Compound; Symmetry; Functional; R2SCAN gap with the coupling [eV]; expt.
SnPbCl₆; No. 148; r2SCAN + SOC; 2.78; -
freieslebenite PbAgSbS₃; -; r2SCAN + SOC; 0.69; band gap 1.5 eV (freieslebenite)
PdHg₂F₄; No. 71; r2SCAN + SOC; 1.65; -
Nb₄Li₂O₁₁; No. 12; r2SCAN + SOC; 3.10; -
AgNb13O33; C2; r2SCAN + SOC; 2.01; -
Cs2NaAsCl6; Fm-3m; r2SCAN + SOC; 3.34; -
SrTlSCl; No. 160; r2SCAN + SOC; 2.96; -
TiAg₂Na₂S₄; No. 121; r2SCAN + SOC; 1.92; -
PdLi₂Na₂O₄; No. 12; r2SCAN + SOC; 1.27; -
Li2SrThCl8; P2/m; r2SCAN + SOC; 4.46; -
KTlB2Br8; R-3; r2SCAN + SOC; 4.23; -
C₄H₄O₄Pb; No. 14; r2SCAN + SOC; 3.56; -
TaTe₂Cl₂; No. 12; r2SCAN + SOC; 0.18; -
Ac2PH2Br; P-3m1; r2SCAN + SOC; 1.95; -
GaS₂; No. 2; r2SCAN + SOC; 1.42; -
Cs2B6H6; Fm-3m; r2SCAN + SOC; 4.54; -
CuTl₂RbO₂; No. 58; r2SCAN + SOC; 0.47; -
MgWTe3O12; P2; r2SCAN + SOC; 1.65; -
RhLiNa₂H₄; No. 63; r2SCAN + SOC; 0.90; -
Rb3VSe4; I-43m; r2SCAN + SOC; 1.40; -
SrBi2S4; R-3m; r2SCAN + SOC; 0.79; -
SrLaAgSe3; Cmcm; r2SCAN + SOC; 1.88; -
α-GaPO4; P3121; r2SCAN + SOC; 5.41; band gap 7.1 eV
AlBO₃; No. 62; r2SCAN + SOC; 6.48; -